Simulation summary

crystal, symmetry, case, method, remark, result, experiment
Rb2Pd3Se4, "Fddd, No. 70", uniaxial strain ε = +1% along [010], GGA-PBEsol, -, volume 26 Å³ per atom, -
NbCoCu, "Imma, No. 74", uniaxial strain ε = -1.2% along [001], r²SCAN, -, volume 13 Å³ per atom, -
CuBiSe2, P3m1, -, PBE+D3(BJ), -, density of states within about 0.2 eV of the Fermi level 0.401 states/eV per atom; mean Fermi velocity 4.007 10⁵ m/s, -
Cr2OSe, "P-4m2, No. 115", "spin-polarized, FM", HSE03, -, largest spin moment on one atom 2.410 μB, -
In2SeS, "P-6m2, No. 187", -, PBE+D3(BJ), without LO-TO splitting, top optical phonon 273 cm⁻¹, -
YAlO3, "I4/mcm, No. 140", -, GGA-PBE, without LO-TO splitting, top optical phonon 768 cm⁻¹, -
MgZn2O3, "P3m1, No. 156", -, rSCAN, doubtful, hole mass (harmonic mean over directions) 0.759 m_e, -
MgZnHgTe3, "Imm2, No. 44", under biaxial strain of +1% in the (001) plane, r²SCAN, -, lattice constant a 4.550 Å; lattice constant b 4.566 Å; lattice constant c 18.92 Å; density 5.686 g/cm³; mean distance to the nearest neighbour 2.744 Å; shortest distance from Hg to its first shell of neighbours 2.833 Å, -
Ge2SbGaTe5, P3m1, -, LDA, without LO-TO splitting, top optical phonon 178 cm⁻¹, -
ScGaO3, "R32, No. 155", -, MACE-MPA-0 (machine-learned potential), -, transverse speed of sound in a polycrystal 3.915 km/s; elastic Debye temperature 586.7 K, -
Ag2HgSi, F-43m, -, PET-MAD-S 1.6 (machine-learned potential), -, energy of formation 0.4 eV per atom, -
Sr2ScNbO6, "Amm2, No. 38", under biaxial strain of -3% in the (010) plane, MACE-MPA-0 (machine-learned potential), -, volume 13 Å³ per atom, -
InPS4, "I-4, No. 82", uniaxial strain ε = +2% along [100], HSE06@PBE, -, calculated band gap 3.3 eV, unstrained InPS4 (I-4): band gap 3.44 eV
high-temperature tetragonal NbPO5, -, [001]–[100] shear strain: +2.25%, GGA-PBE, -, hole mass (harmonic mean over directions) 2.132 m_e; energy relative to the unstrained cell 0.705 meV/atom; shear stress 0.796 GPa, -
SrHgPI, "Pmm2, No. 25", -, GGA-PBE, -, density 5.197 g/cm³; mean distance to the nearest neighbour 2.856 Å; lattice constant a 4.597 Å; lattice constant b 6.088 Å; lattice constant c 5.093 Å; mean distance from the I site to its 6 nearest neighbours 3.506 Å, -
Ru2Ni, "P-3m1, No. 164", -, GGA-PBEsol, without LO-TO splitting, top optical phonon 259 cm⁻¹, -
HfRhGe, P-62m, at 8 GPa, GGA-PBEsol, -, density of states within about 0.2 eV of the Fermi level 0.627 states/eV per atom, -
YAlN2, P4/mmm, -, GGA-PBEsol, -, mean electron mass 0.10 electron masses, -
Ba2BiTaO6, "Pmm2, No. 25", under biaxial strain of +4.5% in the (001) plane, PET-OMAD-S (machine-learned potential), doubtful: it relaxed to a cell whose proportions differ from the given one's by over 8%, "energy relative to the unstrained cell 7.842 meV/atom; mean in-plane stress, positive in tension 0.364 GPa", -
rock-salt AgCl, "Fm-3m, No. 225", under biaxial strain of +3% in the (110) plane, GGA-PBEsol, -, volume 20 Å³ per atom, unstrained AgCl (Fm-3m): volume 21.33 Å³/atom (diffraction)
4H-ZnS, -, initially P63mc, GGA-PBEsol, -, energy of formation -0.8 eV per atom, ZnS (phase not stated): formation enthalpy -1.068 eV/atom (298 K)
zincospiroffite (Zn2Te3O8), -, under biaxial strain of +3% in the (001) plane, PET-OMat-S (machine-learned potential), -, volume 16 Å³ per atom, unstrained Zn2Te3O8 (C2/c): volume 14.82 Å³/atom (diffraction)
L12 MgAg3, -, -, EAM (force field), -, volume 18 Å³ per atom, volume 17.34 Å³/atom (diffraction)
SrYCo4C4, "F222, No. 22", under biaxial strain of -3% in the (001) plane, GGA-PBEsol, -, volume 11 Å³ per atom, -